When monoclinic ordered W₀.₇₅Mo₀.₂₅Ge₀.₂₅Si₁.₇₅ [Cm] (ε_biax = +1.2% in the (001) plane) is calculated with DFT (r2SCAN), the cell parameter a is 8.586 Å, the length of lattice vector b is 3.265 Å, the unit cell dimension c is 12.42 Å, the crystallographic density D_x is 9.141 g/cm³, the average nearest-neighbour interatomic distance is 2.606 Å and the shortest Ge–neighbor distance in the first coordination shell is 2.618 Å.
We ran DFT-LDA on trigonal ordered Mg₀.₅Zn₀.₅O [P3m1] (ordered P3m1 structure with 50% unlike-atom pairs) and found that its cell parameter a is 3.232 Å, its unit cell dimension c is 15.21 Å, its crystallographic density D_x is 4.407 g/cm³ and its average nearest-neighbour interatomic distance is 1.951 Å.
When triclinic ordered ZnSn₀.₅Si₀.₂₅Ge₀.₂₅N₂ [P1] (ε_biax = -1% in the (001) plane) is calculated with DFT (PBE), the cell parameter a is 5.298 Å, the length of lattice vector b is 5.601 Å, the unit cell dimension c is 6.643 Å, the crystallographic density D_x is 5.995 g/cm³, the average nearest-neighbour interatomic distance is 1.905 Å and the shortest Zn–neighbor distance in the first coordination shell is 2.023 Å.
We ran DFT (PBEsol) on monoclinic Sc₅YN₆ [C2/m] (uniaxially strained by +3% along [100]) and found that its cell parameter a is 14.41 Å, its length of lattice vector b is 3.190 Å, its unit cell dimension c is 6.397 Å, its crystallographic density D_x is 4.623 g/cm³, its average nearest-neighbour interatomic distance is 2.234 Å and its shortest Y–neighbor distance in the first coordination shell is 2.318 Å.
We ran DFT (r2SCAN) on monoclinic TaVO₅ [P2₁/m] and found that its cell parameter a is 3.917 Å, its length of lattice vector b is 3.722 Å, its unit cell dimension c is 12.40 Å, its crystallographic density D_x is 5.731 g/cm³, its average nearest-neighbour interatomic distance is 1.796 Å and its interaxial angle β in the conventional cell is 90.09 deg.
We ran DFT (PBE) on Si2N2O [Cmc21] (+2% uniaxial strain along [100]) and found that its cell parameter a is 9.145 Å, its length of lattice vector b is 5.511 Å, its unit cell dimension c is 4.882 Å, its crystallographic density D_x is 2.704 g/cm³, its average nearest-neighbour interatomic distance is 1.684 Å and its shortest O–neighbor distance in the first coordination shell is 1.650 Å. In experiments on Si2N2O (Cmc21), a = 8.891, b = 5.478, c = 4.83 Å (diffraction, on the paper's own axes). In experiments on unstrained Si2N2O (sinoite, Cmc21), the density is 2.84 g/cm³ (calculated density).
When PbSnTe2 [P4/mmm] (+2.4% uniaxial strain along [001]) is calculated with DFT (r2SCAN), the cell parameter a is 4.562 Å, the unit cell dimension c is 6.613 Å, the crystallographic density D_x is 7.011 g/cm³, the average nearest-neighbour interatomic distance is 3.226 Å, the shortest Pb–neighbor distance in the first coordination shell is 3.226 Å and the longest Pb–X distance (X = first-shell neighbor) is 3.307 Å.
When Hf2ZrTiO8 [C222] (+1% biaxial strain in the (001) plane) is calculated with DFT (PBEsol), the cell parameter a is 5.612 Å, the length of lattice vector b is 10.45 Å, the unit cell dimension c is 5.497 Å, the crystallographic density D_x is 6.428 g/cm³, the average nearest-neighbour interatomic distance is 2.005 Å and the shortest Ti–neighbor distance in the first coordination shell is 1.954 Å.
We ran rev-vdW-DF2 on CdI2-type FeBr₂ (uniaxially strained by -1% along [11-20]) and found that its cell parameter a is 3.672 Å, its unit cell dimension c is 6.230 Å, its crystallographic density D_x is 4.955 g/cm³, its average nearest-neighbour interatomic distance is 2.596 Å, its shortest Br–neighbor distance in the first coordination shell is 2.596 Å and its longest Br–X distance (X = first-shell neighbor) is 2.606 Å. Experimentally, unstrained FeBr2 (CdI2 type, P-3m1) has a = 3.74, c = 6.17 Å. Experimentally, unstrained FeBr2 (P-3m1) has a density of 4.636 g/cm³ (298 K).
When Mn2AsP2 [P63/mmc] (+1.5% biaxial strain in the (11-20) plane) is calculated with rev-vdW-DF2, the cell parameter a is 3.002 Å, the unit cell dimension c is 17.09 Å, the crystallographic density D_x is 6.228 g/cm³, the average nearest-neighbour interatomic distance is 2.302 Å, the shortest As–neighbor distance in the first coordination shell is 2.473 Å and the longest As–X distance (X = first-shell neighbor) is 2.491 Å.
We ran DFT (PBEsol) on cubic CeO₂ (ε_biax = +1.5% in the (111) plane) and found that its cell parameter a is 5.423 Å, its crystallographic density D_x is 7.172 g/cm³, its average nearest-neighbour interatomic distance is 2.305 Å, its shortest O–neighbor distance in the first coordination shell is 2.305 Å, its longest O–X distance (X = first-shell neighbor) is 2.363 Å and its strain perpendicular to the (111) plane is -1.620 %. In the lab, unstrained CeO2 (cerianite, Fm-3m) shows a = 5.411 Å. In the lab, unstrained CeO2 (fluorite, Fm-3m) shows a density of 7.215 g/cm³ (crystal density).
When Sr2LuV2O7 [I4mm] is calculated with PBE+U, the cell parameter a is 3.934 Å and the unit cell dimension c is 19.84 Å.
We ran DFT (r2SCAN) on trigonal NiCu₇In₄ [P-3m1] (P = 8 GPa) and found that its cell parameter a is 4.239 Å, its unit cell dimension c is 10.63 Å, its crystallographic density D_x is 9.669 g/cm³, its average nearest-neighbour interatomic distance is 2.579 Å, its shortest Cu–neighbor distance in the first coordination shell is 2.551 Å and its longest Cu–X distance (X = first-shell neighbor) is 3.029 Å.
When orthorhombic SrPtZn [Ima2] (ε_biax = -0.8% in the (001) plane) is calculated with DFT (PBE), the cell parameter a is 4.666 Å, the length of lattice vector b is 7.821 Å, the unit cell dimension c is 7.398 Å, the crystallographic density D_x is 8.563 g/cm³, the average nearest-neighbour interatomic distance is 2.750 Å and the shortest Zn–neighbor distance in the first coordination shell is 2.560 Å.
When tetragonal ordered Sn₀.₂Ge₀.₈Se [I4/mmm] is calculated with DFT (PBE), the cell parameter a is 4.068 Å, the unit cell dimension c is 28.93 Å, the crystallographic density D_x is 5.577 g/cm³ and the average nearest-neighbour interatomic distance is 2.743 Å.
When orthorhombic ordered Si₀.₅Sn₀.₅ [Imm2] is calculated with DFT (PBEsol), the cell parameter a is 4.218 Å, the length of lattice vector b is 4.248 Å, the unit cell dimension c is 29.96 Å, the crystallographic density D_x is 4.541 g/cm³ and the average nearest-neighbour interatomic distance is 2.560 Å.
When monoclinic ordered InSe₀.₇₅S₀.₂₅ [Cm] (ε_biax = +1.5% in the (100) plane) is calculated with PBE+D3(BJ), the cell parameter a is 16.47 Å, the length of lattice vector b is 4.059 Å, the unit cell dimension c is 7.027 Å, the crystallographic density D_x is 5.200 g/cm³, the average nearest-neighbour interatomic distance is 2.628 Å and the shortest Se–neighbor distance in the first coordination shell is 2.663 Å.
We ran DFT (PBE) on Ca2Ag3Ga3 [Pm] (-1.5% biaxial strain in the (010) plane) and found that its cell parameter a is 5.849 Å, its length of lattice vector b is 4.534 Å, its unit cell dimension c is 6.999 Å, its crystallographic density D_x is 6.029 g/cm³, its average nearest-neighbour interatomic distance is 2.853 Å and its shortest Ca–neighbor distance in the first coordination shell is 3.109 Å.
We ran DFT (r2SCAN) on hexagonal Co₄C₂AsCl [P-6m2] and found that its cell parameter a is 3.012 Å, its unit cell dimension c is 10.97 Å, its crystallographic density D_x is 7.130 g/cm³ and its average nearest-neighbour interatomic distance is 2.092 Å.
We ran PBE+D3(BJ) on ZrNI [R-3m] (-1% biaxial strain in the (0001) plane) and found that its cell parameter a is 3.670 Å, its unit cell dimension c is 31.38 Å, its crystallographic density D_x is 6.319 g/cm³, its average nearest-neighbour interatomic distance is 2.459 Å, its shortest N–neighbor distance in the first coordination shell is 2.158 Å and its longest N–X distance (X = first-shell neighbor) is 2.167 Å. Experimentally, unstrained ZrNI (FeOCl type, Pmmn) has a density of 5.31 g/cm³ (X-ray density, X-ray powder diffraction). Experimentally, unstrained ZrNI (R-3m) has a = 3.718, c = 31.381 Å (single crystal, single-crystal X-ray diffraction).
When a free-standing 2D crystal of InS is calculated with DFT (PBEsol), the cell parameter a is 3.842 Å, the average nearest-neighbour interatomic distance is 2.517 Å, the distance between the outermost atomic planes is 5.157 Å, the shortest S–neighbor distance in the first coordination shell is 2.517 Å and the longest S–X distance (X = first-shell neighbor) is 2.517 Å.
We ran rev-vdW-DF2 on tetragonal AuAlTeSe [P4/nmm] and found that its cell parameter a is 3.825 Å, its unit cell dimension c is 12.79 Å, its crystallographic density D_x is 7.640 g/cm³, its average nearest-neighbour interatomic distance is 2.626 Å, its shortest Au–neighbor distance in the first coordination shell is 2.706 Å and its longest Au–X distance (X = first-shell neighbor) is 2.706 Å.
When a free-standing 2D crystal of WReS₄ is calculated with DFT-LDA, the cell parameter a is 3.066 Å, the length of lattice vector b is 5.414 Å, the average nearest-neighbour interatomic distance is 2.366 Å, the distance between the outermost atomic planes is 3.281 Å, the shortest S–neighbor distance in the first coordination shell is 2.350 Å and the longest S–X distance (X = first-shell neighbor) is 2.424 Å.
We ran DFT (r2SCAN) on TaNbO4 [Pmmm] (at 6 GPa) and found that its cell parameter a is 2.857 Å, its length of lattice vector b is 6.957 Å, its unit cell dimension c is 6.963 Å, its crystallographic density D_x is 8.108 g/cm³, its average nearest-neighbour interatomic distance is 1.988 Å and its shortest O–neighbor distance in the first coordination shell is 1.965 Å.
When TaNb4CN4 [P3m1] is calculated with DFT (PBE), the cell parameter a is 2.977 Å, the unit cell dimension c is 14.40 Å, the crystallographic density D_x is 9.328 g/cm³, the average nearest-neighbour interatomic distance is 2.227 Å, the shortest Ta–neighbor distance in the first coordination shell is 2.215 Å and the longest Ta–X distance (X = first-shell neighbor) is 2.242 Å.
We ran PBE+D3(BJ) on monoclinic CuBiBr₂I₂ [P2/m] (P = 3 GPa) and found that its cell parameter a is 6.201 Å, its length of lattice vector b is 3.979 Å, its unit cell dimension c is 6.966 Å, its crystallographic density D_x is 6.637 g/cm³, its average nearest-neighbour interatomic distance is 2.803 Å and its shortest I–neighbor distance in the first coordination shell is 2.735 Å.
We ran DFT (PBEsol) on rhombohedral Co₂Ni₂Cu [R-3m] (ε_biax = -1.5% in the (0001) plane) and found that its cell parameter a is 2.416 Å, its unit cell dimension c is 30.70 Å, its crystallographic density D_x is 9.594 g/cm³, its average nearest-neighbour interatomic distance is 2.416 Å, its shortest Ni–neighbor distance in the first coordination shell is 2.416 Å and its longest Ni–X distance (X = first-shell neighbor) is 2.475 Å.
We ran DFT (PBEsol) on hexagonal ReMoO₆ [P6/mmm] and found that its cell parameter a is 7.357 Å, its unit cell dimension c is 7.565 Å, its crystallographic density D_x is 5.312 g/cm³, its average nearest-neighbour interatomic distance is 1.883 Å, its shortest Re–neighbor distance in the first coordination shell is 1.867 Å and its longest Re–X distance (X = first-shell neighbor) is 1.893 Å.
When monoclinic Co₃Pt₂Ni₃ [Pm] is calculated with DFT (PBEsol), the cell parameter a is 4.500 Å, the length of lattice vector b is 2.581 Å, the unit cell dimension c is 8.310 Å, the crystallographic density D_x is 12.98 g/cm³, the average nearest-neighbour interatomic distance is 2.461 Å and the interaxial angle β in the conventional cell is 100.1 deg.
We ran DFT (r2SCAN) on Sn4Ge4SeTe7 [Cm] and found that its cell parameter a is 30.08 Å, its length of lattice vector b is 4.308 Å, its unit cell dimension c is 7.505 Å, its crystallographic density D_x is 5.955 g/cm³, its average nearest-neighbour interatomic distance is 2.835 Å and its interaxial angle β in the conventional cell is 94.76 deg.
When Zr2CN [P-1] is calculated with DFT (PBE), the cell parameter a is 3.293 Å, the length of lattice vector b is 5.700 Å, the unit cell dimension c is 5.701 Å, the crystallographic density D_x is 6.861 g/cm³ and the average nearest-neighbour interatomic distance is 2.311 Å.
When cubic perovskite SrZrO₃ (P = 4.5 GPa) is calculated with DFT (r2SCAN), the cell parameter a is 4.112 Å, the crystallographic density D_x is 5.417 g/cm³, the average nearest-neighbour interatomic distance is 2.226 Å and the mean distance between the zirconium site and the 6 closest atoms is 2.056 Å. In experiments on SrZrO3 (cubic perovskite, Pm-3m) at ambient pressure, a = 4.154 Å and the density is 5.48 g/cm³ (pycnometry).